Calculated properties

Compound & Space group & System & Method & Remark & Result & measured \\
\hline
zinc tetracyanidoborate & P$\bar{3}$m1 & 2D slab, 2 monolayers & r2SCAN+D3(BJ) & - & valence band maximum below the vacuum level 10.11 eV & - \\
AuCu$_{3}$In & Imma & (001) surface, 12.7 Å film & LDA & doubtful: it includes the strain energy of another functional's geometry & surface formation energy 1.72 J m-2 & - \\
Heusler InPd2Dy & - & (110) facet, film thickness 4.7 Å & GAM & - & work function Φ 3.22 eV & - \\
Zr4SnSe5Te5 & P3m1 & P substituting for Se (site 5 of 5), 1 in 20 & r2SCAN+D3(BJ) & - & density of states within about 0.4 eV of the Fermi energy 0.212 states/eV per atom & - \\
KP2BiS6 & P21 & Br substituting for S (site 2 of 6), 1 in 24 & HSE06 & - & calculated width of the largest electronic gap close to E$_{F}$ 1.341 eV; calculated E$_{LUMO}$ − E$_{HOMO}$ 1.341 eV; net magnetic moment of the simulation cell (spin only) 1 μB; maximum spin magnetic moment on a single atom 0.209 μB & undoped KP2BiS6 (P21): band gap = 2.3 eV (powder, 295 K, UV-vis diffuse reflectance) \\
Rb$_{2}$LaOsO$_{6}$ & Fm$\bar{3}$m & - & r2SCAN+SOC & - & density of states within about 0.4 eV of the Fermi energy 0.409 states/eV per atom & - \\
BaInAs & Pnma & (100) surface, 7.8 Å film & HSE06 & - & calculated electronic band gap 0.00 eV & - \\
Al2Te3 & I41md & - & HSE06 & - & calculated width of the largest electronic gap close to E$_{F}$ 2.450 eV; calculated E$_{LUMO}$ − E$_{HOMO}$ 2.450 eV & Al2Te3 (phase not stated): band gap = 2.4 eV \\
MoW$_{2}$O$_{8}$ & Amm2 & Nb-on-W substitution (Nb$_{\mathrm{W}}$) (7-fold site), 1 in 6 & r2SCAN & - & length of lattice vector a 3.787 Å; b lattice parameter 6.536 Å; lattice parameter c 10.19 Å; average distance from the impurity site to the 7 nearest atoms 2.048 Å; ΔV$_{atom}$/V$_{atom}$ 0.626 % & - \\
HfNb6Mo2 & - & (001) film, about 9 Å thick (on the ordered crystal's own axes), with V for the outermost Nb & PBEsol & - & ⟨d$_{NN}$⟩ 2.611 Å; out-of-plane distance between the outermost atoms 7.441 Å; distance from a substituted site to the nearest host atom in the film 2.419 Å & - \\
Ti$_{4}$P$_{5}$ & I4/m & - & PBEsol+DMFT & - & calculated electronic band gap 0.00 eV & - \\
Pt$_{2}$PdAu$_{9}$ & P4/mmm & Zn-on-Au substitution (Zn$_{\mathrm{Au}}$) (site 2 of 4), 1 in 18 & r2SCAN+D3(BJ)+SOC & - & density of states within about 0.4 eV of the Fermi energy 0.357 states/eV per atom & - \\
BaAuGe & P6$_{3}$/mmc & Rb-on-Ba substitution (Rb$_{\mathrm{Ba}}$), 12.5% Rb & HISS & - & density of states within about 0.4 eV of the Fermi energy 0.536 states/eV per atom & - \\
RhB & P6$_{3}$/mmc & - & r2SCAN & - & density of states within about 0.4 eV of the Fermi energy 0.121 states/eV per atom & - \\
ScZrS & P4/nmm & In substituting for Sc, 1 in 8 & LDA & doubtful: it includes the strain energy of another functional's geometry & substitution energy 2.42 eV & - \\
Mg$_{4}$YCu$_{2}$ & R$\bar{3}$m & (10$\bar{1}$1) surface, 8.1 Å film & r2SCAN & - & ⟨d$_{NN}$⟩ 2.688 Å; film thickness measured between the outermost atomic centers 7.410 Å; shortest interatomic distance 2.601 Å & - \\